Formula & Symmetry & System & Functional & Remark & Result & lab value \\
\hline
Se$_3$Zr & P2$_1$/m, monoclinic & +2% uniaxial strain along [010] & r2SCAN+rVV10 & - & calculated band gap 0.74 eV & unstrained Se3Zr (Se3Zr type, P21/m): optical gap = 1.25 eV \\
Se$_5$Ta$_2$ & Cmmm, orthorhombic & at 1.5 GPa & LAK & - & calculated band gap 0.00 eV & - \\
CdCl$_2$ & R$\bar{3}$m, rhombohedral & - & MACE-MPA-0+D3(BJ) (machine-learned potential) & - & E$_f$ -1.29 eV/atom & formation enthalpy = -93.6 kcal/mol (CdCl2 type, 298 K) \\
normal spinel Mg$_2$O$_4$Ti & Fd$\bar{3}$m, cubic & - & DFT (PBE) & - & cell volume per atom 10.8 Å3/atom & - \\
ordered PtGe$_{0.125}$Si$_{0.875}$ & Pm, monoclinic & +2.4% biaxial strain in the (001) plane & SevenNet-0 (machine-learned potential) & - & energy relative to the unstrained structure 6.589 meV atom⁻¹; ⟨σ$_∥$⟩ (tension positive) 2.753 GPa & - \\
Te & C2/m, monoclinic & at 1 GPa & DFT (PBEsol) & doubtful: the k-mesh, or the interpolation on it, may be too coarse & electronic density of states near the Fermi level (within about 0.4 eV) 0.448 states/eV per atom & - \\
I$_3$P & R$\bar{3}$, rhombohedral & at 4 GPa & CHGNet 0.3.0+D3(BJ) (machine-learned potential) & - & cell volume per atom 29.4 Å3/atom & - \\
HgNiCl4 & - & sheet & DFT (PBEsol) & - & net magnetization 0.33 μB per atom & - \\
B$_7$N$_8$Sc & Cm, monoclinic & +2% uniaxial strain along [010] & GFN1-xTB (tight binding) & - & calculated band gap 0.56 eV & - \\
ordered Si$_{0.5}$Ge$_{0.5}$ & P6$_3$/mmc, hexagonal & - & SCAN & - & electronic density of states near the Fermi level (within about 0.2 eV) 0.343 states/eV per atom; energy difference ΔE with respect to the Imm2 phase 422.3 meV atom⁻¹ & - \\
Co$_3$DyMn$_4$O$_{12}$ & Im$\bar{3}$, cubic & - & PBE+U & - & E$_f$ -1.95 eV/atom & - \\
C$_4$Ti$_2$WZr & R$\bar{3}$m, rhombohedral & - & r2SCAN meta-GGA & - & cell volume per atom 10.9 Å3/atom & - \\
CaHf$_2$O$_5$ & Cmcm, orthorhombic & -1.5% biaxial strain in the (001) plane & DFT-LDA & - & energy relative to the unstrained structure 6.664 meV atom⁻¹; ⟨σ$_∥$⟩ (tension positive) -4.923 GPa & - \\
GeSb$_2$Se$_2$Te$_2$ & Imm2, orthorhombic & - & MACE-MPA-0 (machine-learned potential) & without LO-TO splitting & highest-frequency Γ mode without LO–TO splitting 192 cm^-1 & - \\
cubic perovskite CaCl$_3$Cs & Pm$\bar{3}$m, cubic & - & HSEsol & - & calculated smallest valence-to-conduction band gap at the same k-point 6.707 eV & - \\
C$_4$Mo$_3$Ta & Pm$\bar{3}$m, cubic & on the lattice of TaV3C4 & DFT (PBEsol) & doubtful & electronic density of states near the Fermi level (within about 0.2 eV) 0.498 states/eV per atom & - \\
calcite-type CO$_3$Zn & - & -1.5% biaxial strain in the (10-10) plane & DFT (PBEsol) & - & cell volume per atom 9.2 Å3/atom & unstrained CO3Zn (R-3c): volume = 9.39 Å³/atom (diffraction) \\
AlSb & - & - & revTPSS & - & cell volume per atom 29.5 Å3/atom & volume = 28.86 Å³/atom (diffraction) \\
InY2AlN4 & P-4m2 & - & DFT-LDA & doubtful: the gap is so narrow that the bands may be inverted & electron effective mass m* 0.19 m₀ & - \\
AlEr$_2$Fe$_2$Si$_4$ & Cmce, orthorhombic & - & DFT (PBE) & - & E$_f$ -0.51 eV/atom & - \\
monoclinic TiNbGeSi₃ & C2 & uniaxial ε_[100] = +1%, ε⊥ = 0 & r2SCAN meta-GGA & - & calculated band gap 0.00 eV & - \\
C$_3$Ge$_3$PbSi$_5$ & P3m1, trigonal & - & DFT (PBE) & - & cell volume per atom 16.1 Å3/atom & - \\
Ga5PAs3Sb & Cm & - & DFT (PBEsol) & - & hole effective mass (harmonic mean over directions) 0.067 m₀ & - \\
WSiC2 & P3m1 & -0.5% uniaxial strain along [11-20] & r2SCAN meta-GGA & - & electronic density of states near the Fermi level (within about 0.4 eV) 0.311 states/eV per atom & - \\
trigonal Se & P3$_2$21, trigonal & -0.75% uniaxial strain along [11-20] & rev-vdW-DF2 & doubtful: it relaxed to a cell whose proportions differ from the given one's by over 8% & hole effective mass (harmonic mean over directions) 0.250 m₀; energy relative to the unstrained structure 0.128 meV atom⁻¹; σ$_{uniaxial}$ (tensile > 0) -0.160 GPa & unstrained Se (trigonal, P3121): hole mass = 1.4 m_e (density-of-states) \\
Ag$_2$Au$_5$ & R$\bar{3}$m, rhombohedral & +1.5% biaxial strain in the (0001) plane, other dimensions held & PET-OMAD-S (machine-learned potential) & - & energy relative to the unstrained structure 7.109 meV atom⁻¹; ⟨σ$_∥$⟩ (tension positive) 4.376 GPa & - \\
BeHgS$_2$ & P6$_3$mc, hexagonal & - & DFT (PBEsol) & - & cell volume per atom 19.2 Å3/atom & - \\
VOF & R-3m & - & DFT-LDA & - & cell volume per atom 9.1 Å3/atom & - \\
ordered W$_{0.25}$Mo$_{0.75}$S$_2$ & Imm2, orthorhombic & +3.6% shear strain between [100] and [001] & PBE+D3(BJ) & doubtful & electron effective mass m* 0.59 m₀ & - \\
HfN$_4$TiZr$_2$ & Pmm2, orthorhombic & +1.5% uniaxial strain along [100], other dimensions held & PW91 & - & electronic density of states near the Fermi level (within about 0.2 eV) 0.380 states/eV per atom & - \\
Cs2HgS2 & Pbam & - & DFT (PBEsol) & - & electron effective mass m* 0.54 m₀ & - \\
ordered Ge$_{0.5}$Si$_{0.5}$O$_2$ & Cmmm, orthorhombic & +3% shear strain between [001] and [010] & PET-OMAD-S (machine-learned potential) & - & energy relative to the unstrained structure 3.819 meV atom⁻¹; shear stress 4.706 GPa & - \\